| Formula | Symmetry | observed | Functional | Computed band gap [eV] |
|---|---|---|---|---|
| alpha-SnO | - | band gap = 0.7 eV (indirect, optical absorption) | hybrid DFT (HSE06) | 0.8 |
| BaCuSF | P4/nmm | optical gap = 3.2 eV (at about 300 K) | HSEsol | 2.7 |
| orthorhombic bixbyite Mn$_{2}$O$_{3}$ | - | Mn2O3 (ζ, perovskite, P-1): band gap = 0.45 eV (direct) | r2SCAN0 | 3.3 |
| α-MgH$_{2}$ | - | - | r2SCANh | 5.0 |
| BaMn$_{2}$Sb$_{2}$ | I4/mmm | band gap = 0.41 eV (tetragonal ThCr2Si2-type, four-probe electrical resistivity) | HSEsol | 0.7 |
| Co$_{3}$O$_{4}$ | Fd$\bar{3}$m | - | BLYP | 0.5 |
| CuFeSe$_{2}$ | P$\bar{4}$2m | - | DFT-PBE | 0.0 |
| Ba2YCu4O8 | Cmmm | - | rVV10 | 0.0 |